{"compound": "MgAl₃NO₂F₁₂", "space_group": "#166", "method": "r2SCAN+rVV10", "cell volume per atom [Å3/atom]": 13}
{"compound": "Sn₄As₃Se", "space_group": "#139", "method": "PBEsol", "cell volume per atom [Å3/atom]": 24}
{"compound": "1T-NiTe2", "space_group": "P-3m1", "method": "r2SCAN+rVV10", "cell volume per atom [Å3/atom]": 23, "experiment": "volume 22.94 Å³/atom (diffraction)"}
{"compound": "CsInTeO₃BrCl", "space_group": "#14", "method": "HSE06", "cell volume per atom [Å3/atom]": 27}
{"compound": "Mn₂HF₃", "space_group": "#14", "method": "r2SCAN+U", "cell volume per atom [Å3/atom]": 13}
{"compound": "Hf₂ZnS₄", "space_group": "#51", "system": "spin polarization neglected", "method": "r2SCAN", "cell volume per atom [Å3/atom]": 20}
{"compound": "LiNaB₂C₂", "space_group": "#187", "method": "r2SCAN", "cell volume per atom [Å3/atom]": 9}
{"compound": "HfMgSb₂F₁₂", "space_group": "#143", "method": "rev-vdW-DF2", "cell volume per atom [Å3/atom]": 16}
{"compound": "Nb₄MgLi₂O₈", "space_group": "#10", "method": "r2SCAN", "cell volume per atom [Å3/atom]": 10}
{"compound": "scandium oxide bromide", "space_group": "#62", "method": "r2SCAN+rVV10", "cell volume per atom [Å3/atom]": 21, "experiment": "ScOBr (Pmmn): volume 20.36 Å³/atom (293 K, diffraction)"}
{"compound": "Al₁₂Zn₁₂MgLi₄", "space_group": "#217", "method": "r2SCAN", "cell volume per atom [Å3/atom]": 15}
{"compound": "Ga₂Er₇Si₆", "space_group": "#71", "method": "r2SCAN+rVV10", "cell volume per atom [Å3/atom]": 21}
{"compound": "Na7Ca2Pd", "space_group": "P4/mmm", "method": "r2SCAN", "cell volume per atom [Å3/atom]": 34}
{"compound": "AlNdBa₂O₅", "space_group": "#4", "method": "r2SCAN+rVV10", "cell volume per atom [Å3/atom]": 16}
{"compound": "ZrBiSrCs₃Te₃", "space_group": "#4", "method": "r2SCAN", "cell volume per atom [Å3/atom]": 48}
{"compound": "GeWO5", "space_group": "I-4", "method": "r2SCAN", "cell volume per atom [Å3/atom]": 12}
{"compound": "O'3-NaNiO2", "space_group": "C2/m", "method": "r2SCAN+U", "cell volume per atom [Å3/atom]": 10, "experiment": "volume 9.98 Å³/atom (diffraction)"}
{"compound": "In₂PbO₄", "space_group": "#62", "method": "r2SCAN", "cell volume per atom [Å3/atom]": 14}
{"compound": "RhSiSe", "space_group": "#198", "method": "r2SCAN+rVV10", "cell volume per atom [Å3/atom]": 17}
{"compound": "HfFeBiPbO₆", "space_group": "#146", "method": "r2SCAN+U", "cell volume per atom [Å3/atom]": 13}
{"compound": "AlZr₂Sc₅C₆O₂", "space_group": "#139", "method": "r2SCAN", "cell volume per atom [Å3/atom]": 12}
{"compound": "Pd₃SrO₄", "space_group": "#223", "method": "HSE06", "cell volume per atom [Å3/atom]": 12, "experiment": "volume 12.36 Å³/atom (diffraction)"}
{"compound": "niobium subnitride", "space_group": "#141", "method": "PBEsol", "cell volume per atom [Å3/atom]": 13}
{"compound": "Zn2Sn2Sb3As", "space_group": "C2", "method": "r2SCAN+rVV10", "cell volume per atom [Å3/atom]": 30}
{"compound": "SnAlAgSe₄", "space_group": "#82", "method": "r2SCAN+rVV10", "cell volume per atom [Å3/atom]": 27}
{"compound": "Nb₂ZrC₃", "space_group": "#164", "method": "r2SCAN", "cell volume per atom [Å3/atom]": 12}
{"compound": "BiRbCs₂", "space_group": "#194", "method": "r2SCAN+rVV10", "cell volume per atom [Å3/atom]": 54}
{"compound": "NiB", "space_group": "Cmcm", "method": "r2SCAN", "cell volume per atom [Å3/atom]": 8, "experiment": "volume 8.02 Å³/atom (diffraction)"}
{"compound": "Bi2ZrO4Cl2", "space_group": "I4/mmm", "method": "r2SCAN", "cell volume per atom [Å3/atom]": 17}
{"compound": "Sc₂SeS", "space_group": "#194", "method": "r2SCAN", "cell volume per atom [Å3/atom]": 19}
{"compound": "beryllium telluride", "space_group": "#136", "method": "r2SCAN+rVV10", "cell volume per atom [Å3/atom]": 23}
{"compound": "La₂BaGeTe₂", "space_group": "#164", "method": "HSE06", "cell volume per atom [Å3/atom]": 36}